Crystal & Symmetry & System & Theory & Remark & Result & observed \\
\hline
Cd4S3Se & #12 & - & r²SCAN & - & lattice parameter along the a axis 12.94 Å; lattice constant b 3.902 Å; lattice parameter c 6.763 Å; ρ 6.170 g/cm³; mean nearest-neighbour distance 2.721 Å; β (conventional cell) 100.1 ° & - \\
Hf3Zr2Se10 & P-3m1 & -0.5% biaxial strain in the (0001) plane & MACE-MPA-0+D3(BJ) (machine-learned potential) & without LO-TO splitting & highest-frequency Γ mode without LO–TO splitting 233 cm^-1 & - \\
ZrSe2 (zirconium diselenide) & - & 2D form & PBEsol & - & mean in-plane stiffness (2D Young's modulus) 65.90 N/m & - \\
GeSi3 & R3m & +3% biaxial strain in the (0001) plane & PBEsol & - & strain energy per atom 22.30 meV atom⁻¹; average in-plane stress (tensile positive) 5.373 GPa & - \\
Ta2NbP3 & #174 & - & PET-OMat-S (machine-learned potential) & - & C44 70.02 GPa & - \\
Hf2ZrNbO8 & P-4m2 & - & MACE-MPA-0 (machine-learned potential) & - & average volume per atom 11.3 Å³ per atom & - \\
Cr2O3 & R-3c & +2% biaxial strain in the (10-10) plane & MACE-MPA-0 (machine-learned potential) & - & average volume per atom 10.5 Å³ per atom & unstrained Cr2O3 (R-3c): volume = 9.64 Å³/atom (diffraction) \\
HfZr2TiS8 & #25 & - & PBEsol & doubtful & DOS within ~0.4 eV of EF 0.369 states/eV per atom; electron spin polarization in an energy window around EF 21.93 % & - \\
Cu2Mn2AsSb & #99 & - & r²SCAN & - & DOS within ~0.2 eV of EF 0.287 states/eV per atom; electron spin polarization in an energy window around EF -0.67 %; largest atomic spin magnetic moment 3.811 μB & - \\
MnAu & #221 & with the lattice vectors of MnZn & LDA & - & DOS within ~0.4 eV of EF 0.699 states/eV per atom; largest atomic spin magnetic moment 2.910 μB & unstrained MnAu (body-centred tetragonal, c/a < 1, P4/mmm): ordered moment = 4.2 μB (for Mn) \\
Ga3P2As & P3m1 & - & PBE+D3(BJ) & - & direction-averaged hole mass mh (harmonic mean) 0.175 m0 & - \\
Na2TaNbO6 & R-3 & - & r2SCAN+rVV10 & doubtful & CBM effective mass 0.49 m0 & - \\
TiWN & #8 & under biaxial strain of -1.5% in the (001) plane & r²SCAN & - & average volume per atom 11.9 Å³ per atom & - \\
WS2 (tungsten disulphide) & - & 2D form, biaxially strained in plane by +2% & SevenNet-0 (machine-learned potential) & without LO-TO splitting & highest-frequency Γ mode without LO–TO splitting 399 cm^-1 & - \\
PbSbAsO6 & #149 & under biaxial strain of +1% in the (0001) plane & PET-MAD-S 1.6 (machine-learned potential) & - & average volume per atom 13.9 Å³ per atom & - \\
C54 TiSi2 & Fddd & at 4 GPa & PBEsol & - & DOS within ~0.2 eV of EF 0.358 states/eV per atom & - \\
Ga2AlP3 & #156 & - & PBEsol & - & ρ 3.549 g/cm³; mean nearest-neighbour distance 2.357 Å; lattice parameter along the a axis 3.842 Å; lattice parameter c 18.98 Å; P-site bond length averaged over the 4 nearest neighbours 2.360 Å & - \\
ScInN2 & #123 & - & PBE & - & CBM effective mass 0.12 m0 & - \\
Mo3ReS6Se2 & #8 & under biaxial strain of -2.25% in the (100) plane & LDA & - & theoretical band gap 0.00 eV & - \\
Zr2TiPtSi4 & #6 & - & r²SCAN & - & average volume per atom 16.9 Å³ per atom & - \\
ReVS2Se2 & #187 & - & r2SCAN+rVV10 & - & DOS within ~0.2 eV of EF 0.722 states/eV per atom & - \\
ErNdFe17 & #160 & - & PBE & - & lattice parameter along the a axis 8.477 Å; lattice parameter c 12.45 Å & - \\
ZrHfO4 & #115 & - & PBEsol & - & average volume per atom 11.0 Å³ per atom & - \\
MnBi2S4 & #166 & - & LDA & - & direction-averaged hole mass mh (harmonic mean) 0.465 m0; largest atomic spin magnetic moment 4.272 μB & - \\